Compound & Space group & Case & Theory & Remark & Result & measured \\
\hline
orthorhombic SrCuP3 & P212121, no. 19 & - & r2SCAN & - & average volume per atom 20 A^3/atom & - \\
monoclinic PtIrTeSe3 & P2/m, no. 10 & - & r2SCAN & - & total magnetic moment per atom 0.0 μB per atom & - \\
rhombohedral TlCu3In6SiTe13 & R3, no. 146 & - & an optimally tuned hybrid with spin-orbit coupling & - & calculated band gap 1.3 eV & - \\
cubic HgCd3S4 & P-43m, no. 215 & - & ensemble Monte Carlo (on r2SCAN's valleys corrected by HSE06) & - & drop in electron drift velocity from its peak to its value at twice the peak field 28 %; peak electron drift velocity 1.98 10⁷ cm/s; field required for 90% of maximum electron velocity 39 kV/cm; electron drift mobility in the field direction from Monte Carlo simulation 560 cm² V⁻¹ s⁻¹; electric field at peak electron drift velocity 50 kV/cm; mean electron energy ⟨E⟩ (F = 100 kV/cm) 1.064 eV & - \\
monoclinic LiNi6O7 & C2/m, no. 12 & - & r2SCAN & - & E_form -1.3 eV/atom & - \\
rhombohedral Cu6V2SeS7 & R3m, no. 160 & - & r2SCAN+rVV10 & - & modulus of rigidity 28 GPa; E 71 GPa & - \\
monoclinic Te8S & C2, no. 5 & temperature: 600, bands: hse06, carriers: holes, doping: 19 & strained cells' levels (r2SCAN, without spin-orbit coupling) & - & hole deformation potential 2.5 eV & - \\
thortveitite (scandium disilicate) & C2/m, no. 12 & temperature: 300 & r2SCAN & - & r2SCAN-BTE phonon thermal conductivity at 300 K, maximised over all directions 11.85 W/(m K); isotope-pure κph at T = 300 K, averaged over directions (BTE, r2SCAN) 10.57 W/(m K); 4-phonon to total scattering rate ratio for heat-carrying modes (phonon BTE, r2SCAN, 300 K) 10.9 %; phonon mean free path at which the normalized cumulative κL reaches 0.5 (BTE with r2SCAN, T = 300 K) 48.6 nm; phononic thermal conductivity κph parallel to the crystallographic a axis at 300 K from the BTE at the r2SCAN level 10.34 W/(m K); κL along b at 300 K (r2SCAN, phonon BTE) 9.48 W/(m K) & thermal conductivity = 9.3 W/(m K) (polycrystal, 295 K, steady-state thermoreflectance) \\
orthorhombic (O2)NbF6 & Immm, no. 71 & - & r2SCAN+rVV10 & - & crystal density 2.91 g/cm³; energy above the convex hull of competing phases 51 meV per atom; E_coh 4.20 eV/atom & - \\
tetragonal TiNb4MoSn2 & P-4m2, no. 115 & - & linear response in PBEsol & - & dimensionless e-ph coupling constant 1.52 & - \\
B1 silver bromide & - & - & HSE06 & - & calculated minimum vertical gap between the valence and conduction bands 3.70 eV; crystal density 6.29 g/cm³ & density = 6.477 g/cm³; AgBr (phase not stated): smallest direct gap = 4.44 eV (4.2 K, exciton peak plus binding energy, optical absorption) \\
hexagonal Nb15Si4N21 & P-6m2, no. 187 & gap: HSE06, wavelength: 248, period: 100, width: 30, height: 150 & r2SCAN, with independent particles & - & n (film, λ = 248 nm) 2.71 & - \\
rhombohedral HgNiO2 & R-3m, no. 166 & temperature: 300 & Boltzmann equation in PET-OMat, on a structure that the potential relaxed and DFT didn't & - & orientationally averaged κph at T = 300 K from the BTE with MLIP force constants 18.75 W/(m K); κph at 300 K along the most thermally conductive direction, from the BTE using a machine learning potential (MLP) 28.27 W/(m K); lowest directional lattice thermal conductivity at 300 K from the Boltzmann transport equation with a machine-learning interatomic potential 13.99 W/(m K); κL anisotropy (max/min) at 300 K from the phonon BTE with an ML potential 2.02; Tr(κL)/3 of the isotope-pure crystal at 300 K from the phonon Boltzmann equation with an ML interatomic potential 19.19 W/(m K); average phonon linewidth as a percentage of frequency at 300 K from a BTE calculation with a machine learning potential (MLP) 1.61 % & - \\
orthorhombic PrFeO4 & Cmc21, no. 36 & - & r2SCAN & 4f moments left out & total magnetic moment per atom 0.0 μB per atom & - \\
(101) monoclinic RbFe3Te3 surface & P21/m, no. 11 & - & r2SCAN & - & work function 4.0 eV & - \\
monoclinic Cd2Sn2As3P & C2, no. 5 & - & r2SCAN+rVV10 & - & average volume per atom 27 A^3/atom & - \\